formula; symmetry; case; theory; remark; result; lab value
TiSn2Se6; -; two-dimensional structure, uniaxially strained by +1.5% along a shortest lattice vector; PBE; -; ionization potential 5.71 eV; -
Al2Cu; P-3m1, No. 164; -; PET-OMat-S (machine-learned potential); -; volume 14.6 Å³ per atom; Al2Cu (I4/mcm): volume = 14.96 Å³/atom (diffraction)
SnSiO4; Cmmm; -; GW (G0W0@PBE); -; calculated smallest direct gap 3.731 eV; -
InAlO3; R3; -; SevenNet-l3i5 (machine-learned potential); -; lowest optical phonon at the zone centre (negative if imaginary) 107.3 cm⁻¹; -
SnSi4Ge5; I-4; +2% uniaxial strain along [100]; GFN1-xTB (tight binding); -; mean electron mass 0.33 electron masses; -
Sr2SnTiO6; I4/m; -; SevenNet-l3i5 (machine-learned potential); -; volume 13.0 Å³ per atom; -
SrCu4CTe; R3m, No. 160; -; AM05; -; volume 16.3 Å³ per atom; -
HgGaSeTe; C2, No. 5; -; AM05; -; hole mass (harmonic mean over directions) 0.599 m_e; -
Al4PAs3; R3m, No. 160; -1.5% equibiaxial strain in (0001); PBEsol; -; calculated band gap 1.12 eV; -
HfTaSi2; Pmmm, No. 47; -; PET-OMat-S (machine-learned potential); -; energy of formation -0.32 eV per atom; -
Cs4BiNbBr12; R-3m, No. 166; -; PBE; -; "density 3.968 g/cm³; mean distance to the nearest neighbour 2.935 Å; lattice constant a 8.099 Å; lattice constant c 39.61 Å; mean distance from the Br site to its first shell of neighbours 2.719 Å"; -
VW2MoSi8; P4/mmm; -; PET-OMat-S (machine-learned potential); -; elastic constant C44 172.5 GPa; -
Hf5ZrN6; P-3m1, No. 164; -; PET-OMat-S (machine-learned potential); -; lowest optical phonon at the zone centre (negative if imaginary) 66.52 cm⁻¹; -
HfZrO4; P-4m2; -2% uniaxial strain along [001]; MACE-MPA-0+D3(BJ) (machine-learned potential); -; volume 11.1 Å³ per atom; -
La3AgSiS7; P6_3, No. 173; -0.5% equibiaxial strain in (0001); PBE; -; mean electron mass 1.08 electron masses; -
Mg2GeSiN4; P2_1, No. 4; -; PET-OMat-S (machine-learned potential); -; lowest optical phonon at the zone centre (negative if imaginary) 183.4 cm⁻¹; -
InAl3C3; P-6m2; -; MACE-MPA-0 (machine-learned potential); -; volume 13.7 Å³ per atom; -
Ge3Sn; P3m1; -; PBEsol; without LO-TO splitting; top optical phonon 271 cm⁻¹; -
TaNbP2; P3m1, No. 156; -; rSCAN; -; mean Fermi velocity 2.217 10⁵ m/s; -
CoNi3; Cmmm, No. 65; +2% equibiaxial strain in (001); r2SCAN; -; "density of states within about 0.2 eV of the Fermi level 0.985 states/eV per atom; mean Fermi velocity 3.101 10⁵ m/s; spin polarisation near the Fermi level -73.42 %; largest spin moment on one atom 1.936 μB"; unstrained CoNi3 (alloy, Fm-3m): ordered moment = 1.9 μB (for Co, neutron diffuse scattering)
ScTaMo2; P2/m, No. 10; -2% equibiaxial strain in (001); PBE; -; volume 17.2 Å³ per atom; -
ScBiFe2O6; R3, No. 146; ferromagnetic; PBEsol; -; "lattice constant a 5.282 Å; lattice constant c 13.65 Å; density 6.973 g/cm³; mean distance to the nearest neighbour 1.988 Å"; -
Ga2Se3; P6_122, No. 178; -; HSE06@PBE; -; calculated smallest direct gap 2.084 eV; Ga2Se3 (α, sphalerite, F-43m): smallest direct gap = 2.1 eV
simple cubic Ge; -; -; PET-MAD-S 1.6 (machine-learned potential); -; "shear modulus (Hill average) 37.67 GPa; Young's modulus (Hill average) 96.12 GPa; elastic constant C11 164.0 GPa; elastic constant C12 25.19 GPa; elastic constant C44 24.39 GPa; Poisson's ratio (Hill average) 0.276"; Ge (Fd-3m): shear modulus = 55.3 GPa, Young's modulus = 133 GPa (polycrystal, 298 K), Poisson's ratio = 0.278 (close to -s12/s11, cube-axis value)
CuGaO2; R3m, No. 160; -; MACE-MPA-0 (machine-learned potential); -; elastic constant C44 18.64 GPa; -
HfO2; P4_2/nmc, No. 137; -2.4% equibiaxial strain in (001); PBEsol; -; volume 10.5 Å³ per atom; unstrained HfO2 (P21/c): volume = 11.53 Å³/atom (diffraction)
Zn3O2S; Imm2, No. 44; pressure: 6 GPa; HSE06@PBE; -; calculated smallest direct gap 1.795 eV; -
SnSiC2; P3m1, No. 156; -; PET-OMat-S (machine-learned potential); -; energy of formation 0.41 eV per atom; -
ScGaAl2N4; Cm, No. 8; -; PBE; -; bulk modulus 168 GPa; -
Co2PdNi3; P3m1, No. 156; -; revTPSS; -; "density of states within about 0.2 eV of the Fermi level 1.161 states/eV per atom; spin polarisation near the Fermi level -71.88 %; largest spin moment on one atom 1.815 μB"; -
BaPbZr2O6; P4/mmm, No. 123; -; PBE; -; energy of formation -2.89 eV per atom; -
ZrTi3O8; Immm, No. 71; +2% equibiaxial strain in (001); PBEsol; -; mean electron mass 1.00 electron masses; -